Computed values

| crystal | symmetry | theory | mean atomic volume [Å3/atom] | expt. |
|---|---|---|---|---|
| Br6MnNa2Sr | R3, #146 | r²SCAN+U+rVV10 | 30 | - |
| RhTi | P4/mmm, #123 | r²SCAN | 15 | volume = 14.60 Å³/atom (diffraction) |
| Ge2LaPtZn | I-4m2, #119 | r²SCAN | 19 | - |
| AgAuCs4Sb2 | C2/m, #12 | r²SCAN+rVV10 | 41 | - |
| Fe5Ir7 | Cmmm | r²SCAN | 13 | - |
| Rh4SnZn3 | R-3m, #166 | r²SCAN | 14 | - |
| Sc5Si2Bi2 | Cmce | r²SCAN | 22 | - |
| Br16Ca3Pb5 | Cm, #8 | r²SCAN+rVV10 | 36 | - |
| PPd5Zn2 | Pbam, #55 | r²SCAN | 14 | - |
| C14H12Br2O2 | C2/c | r²SCAN+rVV10 | 11 | - |
| K2O4PuSr | P2/m, #10 | r²SCAN | 17 | - |
| FeCu3Zn4 | P4/mmm | r²SCAN | 12 | - |
| Al3NiPdPtZr3 | P-6, #174 | r²SCAN | 17 | - |
| C11H13N5 | C2/c, #15 | r²SCAN+rVV10 | 8 | - |
| BaHISe | C2/m, #12 | r²SCAN+rVV10 | 35 | - |
| Al8Cr4Nd | I4/mmm, #139 | r²SCAN | 17 | - |